Calculated properties

evGW@r2SCAN predicts that CsK2Br3 in Immm, #71 (pressure: 4 GPa) has a calculated direct band gap of 8.036 eV.
r²SCAN predicts that Li2PtS2 in Cmc21, #36 has a static relative permittivity of 39.5.
GGA-PBEsol gives HgTe in F-43m (+3% uniaxial strain along [111]) a mean atomic volume of 35.1 Å3/atom. In experiments on unstrained HgTe (F-43m), the volume is 34.01 Å³/atom (diffraction).
r²SCAN gives Sc3In3Ga2N8 in P2/m, #10 (+2.4% (010) biaxial strain) (remark: without LO-TO splitting) an ω_max(Γ) of 619 cm-1.
HSE predicts that CaCO3 in Imm2 has a mean atomic volume of 12.1 Å3/atom. As measured, CaCO3 (R-3c) has a volume of 12.27 Å³/atom (diffraction).
PET-OMAD-S+D3(BJ) (machine-learned potential) predicts that TeS2 in R-3m, #166 (-1% (0001) biaxial strain) (remark: doubtful: it relaxed to a cell whose proportions differ from the given one's by over 8%) has a lowest zone-center optical phonon frequency (negative if imaginary) of 118.7 cm-1.
r²SCAN gives LaSn2 in I41/amd a mean atomic volume of 31.0 Å3/atom.
PET-OMat-S (machine-learned potential) gives MgCN2 in Pnma, #62 (pressure: 3 GPa) an average lattice thermal conductivity at 300 K of 13.10 W/mK and a directionally averaged lattice thermal conductivity at 300 K without isotope scattering of 13.48 W/mK.
r²SCAN gives InGa4As2Sb3 in Imm2 (+2% biaxial strain in the (001) plane) a mean atomic volume of 28.1 Å3/atom.
optB86b-vdW gives AgTl4AlSe8 in P-42m, #111 a mean atomic volume of 28.9 Å3/atom.
GGA-PBEsol gives YIn2Cu3O6 in C2/m an electron effective mass m* of 0.62 m0.
HISS gives AgLa2Y in I-4m2 a mean atomic volume of 31.5 Å3/atom.
GGA-PBEsol predicts that Mg2WRh3 in P4/mmm, #123 has a near-Fermi-level density of states (DOS, window half-width ≈ 0.2 eV) of 0.624 states/eV per atom, a ħω_p (directional average) of 5.959 eV, an ab-plane unscreened plasma frequency of 6.125 eV, a Drude ħω_p (c-axis component) of 5.614 eV, a direction-averaged ρλ of 8.008 10⁻¹⁶ Ω m² and a basal-plane ρλ of 7.576 10⁻¹⁶ Ω m².
LDA gives Ra3SrS4 in Cmmm, #65 a formation enthalpy of -2.10 eV per atom.
PBEsol+U+SOC gives SrMn2P2 in P-3m1, #164 a near-Fermi-level density of states (DOS, window half-width ≈ 0.2 eV) of 0.678 states/eV per atom, a largest atomic spin magnetic moment of 1.786 μ_B and a maximum absolute site-resolved orbital moment m_orb of 0.010 μ_B.
HSE06+D3(BJ) gives TiMoS4 in Pm, #6 a mean atomic volume of 17.0 Å3/atom.